formula & space group & case & expt. & method & remark & V/N [Å3/atom] \\
\hline
Hg4S3Te3Zn2 & #156 & - & - & PBEsol & doubtful & 27.7 \\
Cd2Mn & #123 & - & - & r2SCAN & not the ground state & 22.6 \\
AuAg4CuSn4 & Pm & at 1 GPa & - & PBEsol & - & 20.4 \\
Ga4Zr3 & #71 & - & - & SevenNet-l3i5 (machine-learned potential) & - & 18.9 \\
GaMgRu & #38 & - & - & vdW-DF-cx & - & 14.7 \\
Al12Cu2LaSr & #139 & - & - & r2SCAN & - & 19.4 \\
AlGaInN3 & #156 & - & - & PBEsol & - & 12.4 \\
As2CrMn & #31 & - & - & PBEsol & - & 13.8 \\
AsGaO2S & P4mm & - & - & MS1 & - & 14.4 \\
CH3SiNO & Pnma & +2% biaxial strain in the (001) plane & - & r²SCAN+D3(BJ) & - & 12.5 \\
Te2V & #186 & at 2 GPa & Te2V (C2/m) at ambient pressure: volume = 24.47 Å³/atom (diffraction) & rev-vdW-DF2 & - & 23.7 \\
HfRh6Ti & #123 & - & - & HSE06 & - & 14.3 \\
C8H2Cl4O4 & #12 & at 4.5 GPa & - & r²SCAN+D3(BJ) & - & 11.8 \\
Cr2KO8RbSr & #160 & +1.5% biaxial strain in the (0001) plane & - & SevenNet-0 (machine-learned potential) & - & 16.8 \\
CuW5 & #12 & - & - & r2SCAN & - & 15.5 \\
C26H16Se2 & #14 & - & - & rVV10 & - & 10.3 \\
Fe2Ni3Pd2 & #12 & - & - & EAM (force field) & - & 12.4 \\
C6N4 & #14 & - & - & HSE06+D3 & - & 15.9 \\
Ge4SSe3 & #6 & -2% uniaxial strain along [010] & - & LDA & doubtful: it relaxed to a cell whose proportions differ from the given one's by over 8% & 21.5 \\
TiP & Fm-3m & - & - & MACE-MPA-0 (machine-learned potential) & - & 15.0 \\
Co4Mo3Ni5 & #123 & - & - & PBEsol & - & 11.4 \\
As2Fe2SeTe & #2 & - & - & PBEsol & - & 16.5 \\
D019 Co3Mo & #194 & - & volume = 11.69 Å³/atom (diffraction) & MACE-MPA-0 (machine-learned potential) & - & 11.6 \\
GaMg4Sn5 & #123 & +1% uniaxial strain along [110] & - & r2SCAN & - & 23.4 \\
As5P3 & #1 & P1 order with 42% unlike pairs & - & rVV10 & - & 23.2 \\
Ni2In-type MnNiSi & - & at 1.5 GPa & - & PBEsol & - & 11.0 \\
CdHgS6Zn4 & #156 & - & - & PET-OMAD-S+D3(BJ) (machine-learned potential) & - & 20.4 \\
Bi2GaSbTe6 & P1 & - & - & r²SCAN+rVV10 & - & 33.6 \\
LaSO & Cmce & -2.4% biaxial strain in the (010) plane & unstrained LaSO (Cmce): volume = 19.43 Å³/atom (diffraction) & PET-OMAD-S (machine-learned potential) & - & 18.7 \\
Ag2MgS4Sn & #121 & - & - & r2SCAN & - & 23.8 \\
CuMo4Ti & #216 & - & - & r²SCAN-L & - & 16.5 \\
HfIn3Ti12 & #44 & at 6 GPa & - & PET-MAD-S 1.6 (machine-learned potential) & - & 17.3 \\